DFT results

Formula & Symmetry & Case & Method & Remark & Average volume per atom [Å³ per atom] & experimental value \\
\hline
Ga2PAs & P3m1 & at p = 1.5 GPa & GFN1-xTB (tight binding) & - & 22.7 & - \\
GaInPAs & P3m1 & biaxially strained by +1.2% in the (0001) plane & r2SCAN meta-GGA & - & 24.7 & - \\
MgZn2O3 & P3m1 & P3m1 order with 33% unlike pairs & r2SCAN meta-GGA & - & 11.8 & - \\
MnSiN2 & Cm & - & GGA-PBEsol & - & 9.5 & MnSiN2 (Pna21): volume = 10.89 Å³/atom (diffraction) \\
VCo4Si10 (vanadium cobalt silicide) & I4/mmm & - & MACE-MPA-0 (machine-learned potential) & - & 13.5 & - \\
rock-salt tantalum carbide & Fm-3m & - & GGA-PBE & - & 11.1 & volume = 11.04 Å³/atom (diffraction) \\
Ta2WC3 (tantalum tungsten carbide) & C2/m & - & GGA-PBEsol & - & 10.7 & - \\
famatinite Cu3SbS4 & I-42m & - & GGA-PBEsol & - & 19.0 & volume = 19.49 Å³/atom (diffraction) \\
Li2TaNbO6 (lithium tantalum niobium oxide) & R3 & biaxially strained by +0.8% in the (0001) plane & GGA-PBEsol & - & 10.6 & - \\
Li2IrReO6 (lithium iridium rhenium oxide) & R3 & biaxially strained by +1% in the (0001) plane & GGA-PBEsol & - & 9.9 & - \\
HfTiNb2N4 (hafnium titanium niobium nitride) & Pmm2 & - & r2SCAN meta-GGA & - & 10.6 & - \\
Mn3PtN (manganese platinum nitride) & P-4m2 & - & PET-OMat-S (machine-learned potential) & doubtful & 12.6 & Mn3PtN (Pm-3m): volume = 12.53 Å³/atom (diffraction) \\